Zr5Cu3 in #123, neutral Zr vacancy (V(Zr)) (site 3 of 3), 32-atom cell by HISS → density of states within about 0.4 eV of the Fermi level 0.774 states/eV per atom
Cu2MnSbS4 in I-42m, neutral Mn vacancy, 32-atom cell by DFT-r2SCAN → density of states within about 0.4 eV of the Fermi level 0.234 states/eV per atom, spin polarisation near the Fermi level 8.44 %, net spin moment of the cell 13.44 μB, largest spin moment on one atom 4.302 μB
Au4CuInSn6 in R3, neutral Sn vacancy (site 1 of 2), 24-atom cell by DFT-HSE06 → density of states within about 0.4 eV of the Fermi level 0.339 states/eV per atom
Ta5Al3C in #162, Zn dopant on an Al site (Zn(Al)), 1 in 18 by DFT-r2SCAN → density of states within about 0.4 eV of the Fermi level 0.387 states/eV per atom
rhombohedral CuFeO2 by PBEsol+SOC → density of states within about 0.4 eV of the Fermi level 0.820 states/eV per atom, largest spin moment on one atom 3.643 μB, largest orbital moment on one atom, in size 0.036 μB; vs measured: ordered moment = 4.4 μB (for Fe, by neutron diffraction)
AgVO3 in #204 by DFT-r2SCAN (remark: doubtful: the average over energy may be far from the value at the Fermi level itself, and can even change the other way) → density of states within about 0.4 eV of the Fermi level 0.336 states/eV per atom
SrCuMnSe3 in Cmcm, neutral Se interstitial, 36-atom cell by DFT-r2SCAN → density of states within about 0.4 eV of the Fermi level 0.385 states/eV per atom, spin polarisation near the Fermi level 69.61 %, net spin moment of the cell 24.02 μB, largest spin moment on one atom 4.282 μB
Cu2SiTe4 in #121 by DFT-r2SCAN → density of states within about 0.4 eV of the Fermi level 0.603 states/eV per atom
Ba2Ag4Bi3Sb in #115, neutral Ba vacancy (V(Ba)), 30-atom cell by MS-PBEl → density of states within about 0.4 eV of the Fermi level 0.404 states/eV per atom
Mg2ZrPt9 in #123, neutral Mg-on-Pt antisite (Mg(Pt)) (site 1 of 4), 24-atom cell by DFT (LDA) → density of states within about 0.4 eV of the Fermi level 0.610 states/eV per atom
BaNb7O9 in P4/mmm, V substituting for Nb (site 3 of 3), 1 in 14 by DFT-r2SCAN → density of states within about 0.4 eV of the Fermi level 0.280 states/eV per atom
Zr6N in #12, As dopant on a N site (As(N)), 1 in 4 by HISS → density of states within about 0.4 eV of the Fermi level 0.498 states/eV per atom
Sr2PtPd3Ga4 in #115 by TPSS → density of states within about 0.4 eV of the Fermi level 0.509 states/eV per atom
Sr3Ni4Cu4 in #121, Y dopant on a Sr site (Y(Sr)), 1 in 9 by SG4 (remark: doubtful: the average over energy may be far from the value at the Fermi level itself, and can even change the other way) → density of states within about 0.4 eV of the Fermi level 0.519 states/eV per atom
Mg2TiGa in P4/mmm, Sc substituting for Ti, 1 in 8 by DFT-PBEsol → density of states within about 0.4 eV of the Fermi level 0.551 states/eV per atom
V2W5C2N5 in P3m1, Mo substituting for W (site 4 of 5), 6.67% Mo by DFT-HSE06 → density of states within about 0.4 eV of the Fermi level 0.258 states/eV per atom
La2Cu3MnGe4 in P-4m2, neutral La vacancy, 30-atom cell by WC → density of states within about 0.4 eV of the Fermi level 0.433 states/eV per atom, spin polarisation near the Fermi level 8.37 %, net spin moment of the cell 10.57 μB, largest spin moment on one atom 3.709 μB
Mn4GaGe3 in #146, neutral Mn vacancy (V(Mn)) (next to 2 Ga, 5 Ge and 6 Mn), 32-atom cell by DFT-r2SCAN → density of states within about 0.4 eV of the Fermi level 0.466 states/eV per atom, spin polarisation near the Fermi level -40.18 %, net spin moment of the cell 35.42 μB, largest spin moment on one atom 2.800 μB
Ba4Ga3Ge in #25 by SOGGA11 → density of states within about 0.4 eV of the Fermi level 0.828 states/eV per atom
Cu2Sn in #129, In dopant on a Sn site (In(Sn)), 1 in 8 by SG4 → density of states within about 0.4 eV of the Fermi level 0.321 states/eV per atom
SrFe2NAs in #63, Ni dopant on an As site (Ni(As)), 1 in 6 by DFT-HSE06 → density of states within about 0.4 eV of the Fermi level 0.211 states/eV per atom, spin polarisation near the Fermi level 18.98 %, net spin moment of the cell 44.95 μB, largest spin moment on one atom 3.272 μB
Mo2Pd10CuAg3 in Amm2 by r²SCAN+SOC → density of states within about 0.4 eV of the Fermi level 0.701 states/eV per atom
YMnNi4 in #216 by DFT-r2SCAN → density of states within about 0.4 eV of the Fermi level 0.722 states/eV per atom, spin polarisation near the Fermi level -50.64 %, largest spin moment on one atom 4.141 μB
Hf6HgPb2 in #189 by DFT-HSE06 → density of states within about 0.4 eV of the Fermi level 0.513 states/eV per atom